DFT results

Formula; Space group; Case; experimental value; Functional; Remark; Calculated electronic band gap [eV]
BaCdCu2Zn; I-4m2; lattice parameters set to BaCdAu2Zn values; -; PBEsol; doubtful: it relaxed to a cell whose proportions differ from the given one's by over 8%; 0.0
ordered In0.75Al0.25P; R3m; -; In0.75Al0.25P (alloy, P63mc): band gap = 2.05 eV (nanostructure, 300 K, cathodoluminescence); r²SCAN+SOC; -; 1.5
alpha-Zr; P63/mmc; +4.5% shear deformation between [11-20] and [0001]; unstrained Zr (P63/mmc): band gap = 0 eV (a metal, no gap); HSE06; -; 0.0
Ti3Ru4Cu; Pmmm; lattice parameters set to Ti3Ru4Al values; -; PBEsol; -; 0.0
Y2AlC; R-3m; -; -; r2SCAN; -; 0.0
InGa2Sb3; I-4m2; at 3 GPa; -; revTPSS; -; 0.2
ZnAl2HfN4; I-42m; -; -; DD-RSH-CAM; -; 4.4
In3Al3GaSbAs6; Cm; -; -; GW (G0W0@r²SCAN); -; 1.1